Task: estimate the CHGNet 0.3.0 (machine-learned potential) result for Mg2Ge (space group Pnma) (+0.8% biaxial strain in the (001) plane).
Answer: volume 20.7 Å³/atom

Q: What does GW (G0W0 from r2SCAN) give for TlRbLa2O4 (space group P-6m2) (on the lattice of CsRbLa2O4)?
A: The calculated smallest direct gap is 2.999 eV.

Q: What does r2SCAN meta-GGA give for ZrS2 (space group Fd-3m)?
A: The density is 3.608 g/cc, the average nearest-neighbor distance is 2.571 Å, the unit-cell parameter a is 10.46 Å and the mean bond length between the Zr site and its 6 nearest neighbours is 2.571 Å.
In experiments on ZrS2 (P-3m1), the density is 3.82 g/cm³ (pycnometry).

Q: What does r2SCAN+D4 give for dimercury diiodide (space group P63mc) (at p = 0.5 GPa) (remark: doubtful)?
A: The electronic density of states near the Fermi level (within about 0.2 eV) is 0.397 states/eV per atom and the mean Fermi velocity ⟨vF⟩ is 3.492 10⁵ m/s.

Q: What does r2SCAN meta-GGA give for La3Cd2Sn4 (space group C2/m)?
A: The density is 7.040 g/cc, the average nearest-neighbor distance is 2.945 Å, the unit-cell parameter a is 12.25 Å, the b is 4.743 Å, the cell length c is 9.307 Å and the β (conventional cell) is 103.2 °.

Q: What does DFT (PBEsol) give for Na2SnCl4I2 (space group I4/mmm) (remark: without LO-TO splitting)?
A: The ω_max(Γ) is 307 cm-1.

Task: estimate the r2SCAN+rVV10 result for PtNi7 (space group P-6m2) (-1.2% biaxial strain in the (0001) plane).
Answer: calculated band gap 0.00 eV

Q: What does r2SCAN meta-GGA give for Ti2Cu3 (space group P4/nmm) (+1.12% shear strain between [100] and [001])?
A: The electronic density of states near the Fermi level (within about 0.2 eV) is 0.341 states/eV per atom, the spin polarization near EF is -1.50 %, the maximum local spin moment is 0.360 Bohr magnetons, the elastic strain energy is 0.465 meV atom⁻¹ and the tangential stress is 0.959 GPa.

Task: estimate the vdW-DF-cx result for LaTa2Ge2 (space group I4/mmm) (remark: doubtful: it includes the strain energy of another functional's geometry).
Answer: formation energy per atom -0.56 eV/atom

Task: estimate the r2SCAN meta-GGA result for ordered Hf1.5Zr0.5InC (space group P-3m1) (17% unlike-species pairs, P-3m1 ordering).
Answer: electronic density of states near the Fermi level (within about 0.4 eV) 0.275 states/eV per atom and ΔE vs. P3m1 order 0.006 meV atom⁻¹

Q: What does r2SCAN meta-GGA give for Sr4Ni3PdIn4 (space group Pm) (biaxial ε∥ = -2%, (010) plane)?
A: The electronic density of states near the Fermi level (within about 0.4 eV) is 0.624 states/eV per atom and the average in-plane stress (tensile positive) is -1.551 GPa.

Task: estimate the EAM (force field) result for TaTiPtAl3 (space group P-3m1) (25% unlike-species pairs, P-3m1 ordering) (remark: doubtful: it relaxed to a cell whose proportions differ from the given one's by over 8%).
Answer: ΔE vs. P63mc order -22.45 meV atom⁻¹

Q: What does PET-OMAD-S (machine-learned potential) give for tantalum monophosphide (space group P63/mmc)?
A: The GH is 27.16 GPa, the polycrystalline Young's modulus (Hill) is 77.21 GPa, the C11 is 216.8 GPa, the C12 is 215.3 GPa, the C13 is 35.91 GPa and the C33 is 471.6 GPa.

Task: estimate the PET-OMAD-S (machine-learned potential) result for Sr4CaCu (space group P4/mmm).
Answer: lowest zone-center optical phonon frequency (negative if imaginary) 36.78 cm-1

Q: What does r2SCAN meta-GGA give for HfTaF6 (space group Fm-3m) (remark: doubtful: a missing or small moment may come from starting with too little spin, or none)?
A: The density is 5.618 g/cc, the unit-cell parameter a is 8.241 Å and the mean bond length between the Ta site and its 6 nearest neighbours is 2.090 Å.

Q: What does GLLB-SC give for MgHg2Zn3Se6 (space group Pmm2)?
A: The me* is 0.09 m₀.

Q: What does rVV10 give for Nb3ReS6Se2 (space group Imm2)?
A: The volume is 20.1 Å³/atom.

Task: estimate the r2SCAN meta-GGA result for CoPtCu5 (space group R3m) (+2.4% biaxial strain in the (0001) plane, other dimensions held).
Answer: electronic density of states near the Fermi level (within about 0.2 eV) 0.428 states/eV per atom, spin polarization near EF -25.19 %, maximum local spin moment 2.018 Bohr magnetons and average in-plane stress (tensile positive) 9.347 GPa

Q: What does HISS give for NbCr3Al2C2 (space group P3m1) (biaxial ε∥ = -2%, (0001) plane)?
A: The volume is 11.2 Å³/atom.

Task: estimate the r2SCAN+D3(BJ) result for C4H3F2N (space group Pbca) (at p = 2 GPa).
Answer: volume 9.0 Å³/atom
When C4H3F2N (Pbca) at ambient pressure is measured, the volume is 10.40 Å³/atom (120 K, diffraction).

Task: estimate the DFT (PBEsol) result for W2RuNi2Si4 (space group P3m1) (remark: without LO-TO splitting).
Answer: ω_max(Γ) 355 cm-1

Q: What does r2SCAN meta-GGA give for VNb3C2N2 (space group P3m1)?
A: The electronic density of states near the Fermi level (within about 0.2 eV) is 0.572 states/eV per atom.

Q: What does r2SCAN+D3(BJ) give for Sr2SeI2 (space group R-3m) (in the Sr2TeI2 lattice)?
A: The C33 is 7.20 GPa, the C44 is 3.24 GPa and the polycrystalline Poisson's ratio ν (Hill average) is 0.172.

Q: What does r2SCAN meta-GGA give for Al3In2N2Sb3 (space group Cm)?
A: The formation energy per atom is -0.26 eV/atom.

Task: estimate the r2SCAN+D3(BJ) result for ordered MgSe0.125Te0.875 (space group Fmm2) (under biaxial strain of +1.5% in the (100) plane, other dimensions fixed).
Answer: calculated band gap 2.77 eV

Q: What does r2SCAN meta-GGA give for Mo2CrMn (space group Fm-3m)?
A: The volume is 13.3 Å³/atom.

Task: estimate the PET-MAD-S 1.6 (machine-learned potential) result for ordered Zn0.6Hg0.4S0.8Te0.2 (space group Imm2) (under biaxial strain of +1.6% in the (001) plane, other dimensions fixed).
Answer: elastic strain energy 4.788 meV atom⁻¹ and average in-plane stress (tensile positive) 1.955 GPa

Q: What does DD-RSH-CAM give for Mg3SnSi2O8 (space group C2/m) (biaxial ε∥ = -1%, (100) plane)?
A: The calculated band gap is 4.31 eV.

Q: What does mTASK give for Xe (space group Im-3m)?
A: The me* is 0.47 m₀.

Q: What does DFT (PBEsol) give for Ti2TaRu3 (space group Cmmm)?
A: The formation energy per atom is -0.61 eV/atom.

Q: What does HSE06 hybrid DFT give for K2SnAs2 (space group Ibam) (-1.6% uniaxial strain along [010])?
A: The volume is 34.0 Å³/atom.

Q: What does r2SCAN meta-GGA give for alpha-Zn2V2O7 (space group C2/c) (remark: doubtful)?
A: The me* is 2.74 m₀.